{"compound": "B4P3As", "space_group": "I-42m, No. 121", "system": "-2% [001] uniaxial strain", "method": "PBEsol", "lattice constant a [Å]": 4.603, "lattice constant c [Å]": 8.980, "density [g/cm³]": 3.684, "mean distance to the nearest neighbour [Å]": 1.961, "shortest distance from As to its first shell of neighbours [Å]": 2.045, "longest distance from As to its first shell of neighbours [Å]": 2.045}
{"compound": "NiAl3", "space_group": "Pmmm, No. 47", "system": "-2.4% isotropic strain within the (010) plane", "method": "r2SCAN", "lattice constant a [Å]": 2.699, "lattice constant b [Å]": 3.700, "lattice constant c [Å]": 5.350, "density [g/cm³]": 4.340, "mean distance to the nearest neighbour [Å]": 2.584, "shortest distance from Ni to its first shell of neighbours [Å]": 2.615, "observed": "unstrained NiAl3 (ε, Pnma): density 3.95 g/cm³"}
{"compound": "RuCoNi2", "space_group": "Imm2, No. 44", "system": "-1.5% [001] uniaxial strain", "method": "PBEsol", "lattice constant a [Å]": 2.532, "lattice constant b [Å]": 8.187, "lattice constant c [Å]": 4.315, "density [g/cm³]": 10.30, "mean distance to the nearest neighbour [Å]": 2.489, "shortest distance from Co to its first shell of neighbours [Å]": 2.484}
{"compound": "C6HBr2N3O6", "space_group": "C2, No. 5", "method": "HSE06+D3", "lattice constant a [Å]": 10.26, "lattice constant b [Å]": 8.083, "lattice constant c [Å]": 6.350, "density [g/cm³]": 2.365, "mean distance to the nearest neighbour [Å]": 1.321, "β of the conventional cell [°]": 98.57, "observed": "a = 10.404, b = 8.095, c = 6.319 Å (296.2 K, X-ray diffraction, on the paper's own axes)"}
{"compound": "ordered CdSnAs0.5Sb1.5", "space_group": "C2, No. 5", "method": "r2SCAN", "lattice constant a [Å]": 14.20, "lattice constant b [Å]": 6.488, "lattice constant c [Å]": 6.452, "density [g/cm³]": 5.631, "mean distance to the nearest neighbour [Å]": 2.723, "β of the conventional cell [°]": 116.5}
{"compound": "W3Mo4", "space_group": "Fmm2, No. 42", "system": "+0.8% [001] uniaxial strain", "method": "r2SCAN", "lattice constant a [Å]": 3.156, "lattice constant b [Å]": 4.464, "lattice constant c [Å]": 31.54, "density [g/cm³]": 13.98, "mean distance to the nearest neighbour [Å]": 2.734, "shortest distance from W to its first shell of neighbours [Å]": 2.734}
{"compound": "YV2Ru3", "space_group": "P4/mmm, No. 123", "system": "at 6 GPa", "method": "r2SCAN", "lattice constant a [Å]": 2.992, "lattice constant c [Å]": 10.08, "density [g/cm³]": 9.094, "mean distance to the nearest neighbour [Å]": 2.596, "shortest distance from Ru to its first shell of neighbours [Å]": 2.491, "longest distance from Ru to its first shell of neighbours [Å]": 2.992}
{"compound": "Cu3SbSe4", "space_group": "I-42m, No. 121", "method": "r2SCAN", "lattice constant a [Å]": 5.665, "lattice constant c [Å]": 11.29, "density [g/cm³]": 5.758, "mean distance to the nearest neighbour [Å]": 2.426, "shortest distance from Sb to its first shell of neighbours [Å]": 2.610, "longest distance from Sb to its first shell of neighbours [Å]": 2.610, "observed": "a = 5.654, c = 11.256 Å (tetragonal), density 5.82 g/cm³ (permingeatite, calculated from X-ray cell)"}
{"compound": "Hf3Co2Ni2Si5", "space_group": "Pmm2, No. 25", "system": "at 12 GPa", "method": "r2SCAN", "lattice constant a [Å]": 3.878, "lattice constant b [Å]": 7.867, "lattice constant c [Å]": 5.600, "density [g/cm³]": 8.856, "mean distance to the nearest neighbour [Å]": 2.328, "shortest distance from Si to its first shell of neighbours [Å]": 2.249}
{"compound": "MnCoPd2Ni2", "space_group": "P2/m", "system": "+0.75% uniaxial strain along [010]", "method": "PBEsol", "lattice constant a [Å]": 4.382, "lattice constant b [Å]": 2.671, "lattice constant c [Å]": 6.321, "density [g/cm³]": 9.986, "mean distance to the nearest neighbour [Å]": 2.520, "shortest distance from Ni to its first shell of neighbours [Å]": 2.495}
{"compound": "Sc5In4Ge", "space_group": "P4/mmm, No. 123", "system": "+1.5% isotropic strain within the (110) plane", "method": "r2SCAN", "lattice constant a [Å]": 3.213, "lattice constant c [Å]": 21.34, "density [g/cm³]": 5.706, "mean distance to the nearest neighbour [Å]": 3.061, "shortest distance from Ge to its first shell of neighbours [Å]": 2.889, "longest distance from Ge to its first shell of neighbours [Å]": 3.213}
{"compound": "C4H8N2O3", "space_group": "P21, No. 4", "system": "at 3 GPa", "method": "HSE06+D3", "lattice constant a [Å]": 4.920, "lattice constant b [Å]": 6.298, "lattice constant c [Å]": 7.870, "density [g/cm³]": 1.804, "mean distance to the nearest neighbour [Å]": 1.111, "observed": "C4H8N2O3 (P21): a = 5.062, b = 6.7, c = 8.054 Å (single crystal, 90 K, single-crystal X-ray diffraction, on the paper's own axes)"}
{"compound": "Ce2Ir3PdSi4", "space_group": "P-4m2, No. 115", "system": "at 5 GPa", "method": "PBEsol", "lattice constant a [Å]": 4.091, "lattice constant c [Å]": 9.796, "density [g/cm³]": 10.90, "mean distance to the nearest neighbour [Å]": 2.524, "shortest distance from Si to its first shell of neighbours [Å]": 2.348, "longest distance from Si to its first shell of neighbours [Å]": 2.429}
{"compound": "Sr2Co2In", "space_group": "Immm", "system": "spins ferromagnetic", "method": "r2SCAN", "lattice constant a [Å]": 4.406, "lattice constant b [Å]": 5.731, "lattice constant c [Å]": 10.03, "density [g/cm³]": 5.352, "mean distance to the nearest neighbour [Å]": 2.773}
{"compound": "ordered Hg0.25Zn0.75S0.25Te0.75", "space_group": "R3m, No. 160", "method": "r2SCAN", "lattice constant a [Å]": 4.277, "lattice constant c [Å]": 42.19, "density [g/cm³]": 6.050, "mean distance to the nearest neighbour [Å]": 2.561, "shortest distance from Zn to its first shell of neighbours [Å]": 2.325, "longest distance from Zn to its first shell of neighbours [Å]": 2.632}
{"compound": "Mg2Zr2Mn", "space_group": "I4/mmm, No. 139", "method": "r2SCAN", "lattice constant a [Å]": 3.116, "lattice constant c [Å]": 20.99, "density [g/cm³]": 4.661, "mean distance to the nearest neighbour [Å]": 2.868, "shortest distance from Zr to its first shell of neighbours [Å]": 2.703, "longest distance from Zr to its first shell of neighbours [Å]": 2.703}
{"compound": "LuAlH6", "space_group": "R-3m, No. 166", "system": "at 2 GPa", "method": "HSE06", "lattice constant a [Å]": 6.103, "lattice constant c [Å]": 5.866, "density [g/cm³]": 5.476, "mean distance to the nearest neighbour [Å]": 1.763, "shortest distance from Lu to its first shell of neighbours [Å]": 2.221, "longest distance from Lu to its first shell of neighbours [Å]": 2.262}
{"compound": "Nb3Si5C8", "space_group": "P3m1, No. 156", "system": "at 9 GPa", "method": "r2SCAN", "lattice constant a [Å]": 3.140, "lattice constant c [Å]": 21.30, "density [g/cm³]": 4.703, "mean distance to the nearest neighbour [Å]": 1.911, "shortest distance from Si to its first shell of neighbours [Å]": 1.853, "longest distance from Si to its first shell of neighbours [Å]": 1.922}
{"compound": "CdSn3Zn2O6", "space_group": "Cmm2, No. 35", "method": "r2SCAN+rVV10", "lattice constant a [Å]": 5.447, "lattice constant b [Å]": 16.46, "density [g/cm³]": 5.731, "mean distance to the nearest neighbour [Å]": 2.068}
{"compound": "Ca3WO6", "space_group": "Fm-3m, No. 225", "system": "at 3 GPa", "method": "r2SCAN", "lattice constant a [Å]": 8.140, "density [g/cm³]": 4.927, "mean distance to the nearest neighbour [Å]": 2.124, "mean distance from the Ca site to its first shell of neighbours [Å]": 2.739}
{"compound": "CaAl2Te4", "space_group": "I422, No. 97", "system": "+1% isotropic strain within the (110) plane", "method": "HSE06", "lattice constant a [Å]": 8.164, "lattice constant c [Å]": 6.744, "density [g/cm³]": 4.467, "mean distance to the nearest neighbour [Å]": 2.746, "shortest distance from Te to its first shell of neighbours [Å]": 2.629, "longest distance from Te to its first shell of neighbours [Å]": 2.634}
{"compound": "MgPt4PdSb", "space_group": "P4/mmm", "method": "r2SCAN", "lattice constant a [Å]": 3.963, "lattice constant c [Å]": 7.539, "density [g/cm³]": 14.49, "mean distance to the nearest neighbour [Å]": 2.711, "shortest distance from Sb to its first shell of neighbours [Å]": 2.678, "longest distance from Sb to its first shell of neighbours [Å]": 2.678}
{"compound": "Ga2NAs", "space_group": "R3m, No. 160", "system": "+0.8% isotropic strain within the (0001) plane", "method": "r2SCAN", "lattice constant a [Å]": 3.623, "lattice constant c [Å]": 17.92, "density [g/cm³]": 5.585, "mean distance to the nearest neighbour [Å]": 2.100, "shortest distance from N to its first shell of neighbours [Å]": 1.951, "longest distance from N to its first shell of neighbours [Å]": 2.158}
{"compound": "ordered RuSi0.5Ge0.5", "space_group": "P21, No. 4", "method": "r2SCAN", "lattice constant a [Å]": 4.773, "lattice constant b [Å]": 4.781, "lattice constant c [Å]": 4.791, "density [g/cm³]": 9.201, "mean distance to the nearest neighbour [Å]": 2.410, "β of the conventional cell [°]": 90.98}
{"compound": "C6H5BrN2", "space_group": "P-1, No. 2", "method": "HSE06+D3", "lattice constant a [Å]": 6.482, "lattice constant b [Å]": 7.751, "lattice constant c [Å]": 8.178, "density [g/cm³]": 1.755, "mean distance to the nearest neighbour [Å]": 1.182, "shortest distance from Br to its first shell of neighbours [Å]": 2.077}
{"compound": "Ca2Co2CuO5", "space_group": "Amm2, No. 38", "method": "r2SCAN", "lattice constant a [Å]": 3.204, "lattice constant b [Å]": 3.824, "lattice constant c [Å]": 19.22, "density [g/cm³]": 4.817, "mean distance to the nearest neighbour [Å]": 2.014}
{"compound": "MgNi8", "space_group": "I4/mmm, No. 139", "system": "ferromagnetically ordered", "method": "PBEsol", "lattice constant a [Å]": 7.471, "lattice constant c [Å]": 3.518, "density [g/cm³]": 8.352, "mean distance to the nearest neighbour [Å]": 2.420}
{"compound": "Co3Ni3Ge2Si4", "space_group": "Pm, No. 6", "system": "at 16 GPa", "method": "r2SCAN", "lattice constant a [Å]": 5.452, "lattice constant b [Å]": 3.286, "lattice constant c [Å]": 7.311, "density [g/cm³]": 7.822, "mean distance to the nearest neighbour [Å]": 2.288, "shortest distance from Si to its first shell of neighbours [Å]": 2.270}
{"compound": "C26H8Br2F14N2O4", "space_group": "P-1, No. 2", "method": "r2SCAN+D3(BJ)", "lattice constant a [Å]": 5.267, "density [g/cm³]": 2.191, "mean distance to the nearest neighbour [Å]": 1.288}
{"compound": "InTe", "space_group": "Fm-3m", "system": "-1.2% uniaxial strain along [111]", "method": "r2SCAN", "lattice constant a [Å]": 6.224, "density [g/cm³]": 6.679, "mean distance to the nearest neighbour [Å]": 3.112, "shortest distance from In to its first shell of neighbours [Å]": 3.112, "longest distance from In to its first shell of neighbours [Å]": 3.112, "mean transverse strain [%]": 0.423, "observed": "unstrained InTe (Fm-3m): a = 6.177 Å (298 K); unstrained InTe (I4/mcm): density 6.29 g/cm³ (298 K)"}
{"compound": "C4F6", "space_group": "R-3m", "system": "+1% biaxial strain in the (0001) plane", "method": "HSE06+D3", "lattice constant a [Å]": 7.830, "lattice constant c [Å]": 8.021, "density [g/cm³]": 1.896, "mean distance to the nearest neighbour [Å]": 1.312, "shortest distance from F to its first shell of neighbours [Å]": 1.342, "longest distance from F to its first shell of neighbours [Å]": 1.342}
{"compound": "CaMgO4", "space_group": "P21/c, No. 14", "system": "ordered, space group P-1, 67% unlike pairs", "method": "HSE06", "lattice constant a [Å]": 5.058, "lattice constant b [Å]": 5.176, "lattice constant c [Å]": 5.108, "density [g/cm³]": 3.188, "mean distance to the nearest neighbour [Å]": 1.708}